HSE06 hybrid DFT predicts that Bi3SbS6 in P2_1/m, monoclinic has a computed least direct gap of 2.12 eV, a density of 6.01 g/cm³ and an energy above competing phases of 3 meV/atom.
r2SCAN meta-GGA predicts that LaNiGe3 in Cmmm has a volume of 19.4 Å³/atom.
r2SCAN+rVV10 gives Zn3BeSe4 in I-42m, tetragonal a volume of 20.9 Å³/atom.
DFT (PBEsol) predicts that Ga2GeTe in I-42d, tetragonal has a bulk modulus of 52 GPa.
r2SCAN+rVV10 predicts that Mg3Al2Se6 in R-3m, rhombohedral has a shear modulus of 24 GPa and a Young's modulus of 61 GPa.
r2SCAN meta-GGA predicts that Ti3MoB4 in Amm2, orthorhombic has a shear modulus of 204 GPa and a Young's modulus of 479 GPa.
r2SCAN+U predicts that NiTiTeO6 in R3, rhombohedral has a formation energy of -1.84 eV/atom.
HSE06 hybrid DFT gives Ag2AlBSe4 in I-4, tetragonal a computed band gap of 2.36 eV.
r2SCAN meta-GGA predicts that K3SiTe3(11-1) in C2/m, monoclinic has a surface energy of 0.27 J/m2.
r2SCAN meta-GGA gives KSrCeSbO6(311) in F-43m, cubic (remark: perhaps lowered by a distortion) a surface energy of 1.20 J/m2.
r2SCAN meta-GGA gives Co13Ni2 in P-1, triclinic a volume of 10.9 Å³/atom.
harmonic phonons (r2SCAN+U, with PBEsol+U's Born charges) gives Na3Cu(CO3)(PO4) in P21/m a lowest optical phonon at Γ (negative if imaginary) by r2SCAN+U of 73 cm⁻¹, a highest phonon at Γ without the LO shift by r2SCAN+U of 1539 cm⁻¹, a lowest phonon among the waves that double the cell (negative if imaginary) by r2SCAN+U of 7 cm⁻¹, a most imaginary phonon (negative, or 0 if there is none) by r2SCAN+U of 0 cm⁻¹, a top of the phonon spectrum by r2SCAN+U of 1582 cm⁻¹ and a mean phonon frequency by r2SCAN+U of 454 cm⁻¹.
r2SCAN+rVV10 predicts that nickel hydrazinium sulfate(-111) in P-1, triclinic has a surface energy of 0.49 J/m2.
r2SCAN+rVV10 gives rock salt tin(II) telluride a volume of 31.9 Å³/atom. In the lab, it shows a volume of 31.45 Å³/atom (diffraction).
r2SCAN meta-GGA gives MnFeAl in P-3m1 (no spin) a formation energy of 0.17 eV/atom.
r2SCAN+rVV10 predicts that CrSe2 in P-3m1 has a density of 5.74 g/cm³, an energy above competing phases of 43 meV/atom, a cohesive energy of 3.70 eV/atom and a states at Fermi level of 0.49 per eV per atom.
r2SCAN+rVV10 predicts that CuCdAlTe3 in Cm, monoclinic has a volume of 29.4 Å³/atom.
Boltzmann equation in PBEsol predicts that Ti5SnSb2 in I4/mcm, tetragonal (temperature: 300) has a mean width of the phonons, as a share of their frequency, at 300 K by the Boltzmann equation in PBEsol of 1.95 % and a share of the lattice thermal conductivity that is tunnelling between modes at 300 K by the Boltzmann equation in PBEsol of 8.74 %.
derived from the RPA on formation and cohesion (on r2SCAN's orbitals) predicts that orthorhombic lanthanum yttrium oxide in Pnma, orthorhombic has a formation energy per O atom by the RPA of -6.25 eV.
r2SCAN+rVV10 predicts that MgZn2S3 in Cmc2_1, orthorhombic has a net magnetic moment of 0.00 μB/atom.
r2SCAN meta-GGA predicts that Ti2MnRh in Fm-3m, cubic has a computed band gap of 0.00 eV.
r2SCAN+U gives MgNi4O8(0001) in R-3m, rhombohedral a surface energy of 1.10 J/m2.
r2SCAN meta-GGA predicts that Sc4NiAu3 in P4/mmm has a density of 9.34 g/cm³, an energy above competing phases of 17 meV/atom, a cohesive energy of 4.63 eV/atom and a states at Fermi level of 0.63 per eV per atom.
r2SCAN meta-GGA gives Ti5Te4(310) in I4/m, tetragonal a surface energy of 0.41 J/m2.
r2SCAN meta-GGA gives Sr2CdTeO6 in P21/c a formation energy of -2.19 eV/atom.
r2SCAN meta-GGA predicts that layered perovskite Sr2MoO4 has a largest atomic moment of 0.85 μB, a magnetisation of 0.00 T, a size of the spin polarisation at Fermi level of 0.00 % and a lead of parallel spins over the best other order of -72 meV per magnetic atom.
r2SCAN+rVV10 predicts that silver chromium diselenide in R3m, rhombohedral has a net magnetic moment of 0.00 μB/atom. Experimentally, it has a saturation moment per atom of 0.7 μB (hexagonal delafossite-type, polar R3m, single crystal, in a saturating field, pulsed-field magnetization).
r2SCAN+U predicts that K2MnO3 in Cmcm has a net magnetic moment of 0.00 μB/atom.
HSE06+D3 gives ScGeSe3 in Cmc2_1, orthorhombic a volume of 22.6 Å³/atom.
r2SCAN meta-GGA predicts that TiVGaN in P6_3mc, hexagonal has a formation energy of -1.10 eV/atom.
HSE06 hybrid DFT gives magnesium iron hexahydride in Fm-3m, cubic a computed band gap of 4.26 eV.
r2SCAN+U predicts that CaCrF5(11-2) in C2/c, monoclinic has an ionization energy of 6.74 eV.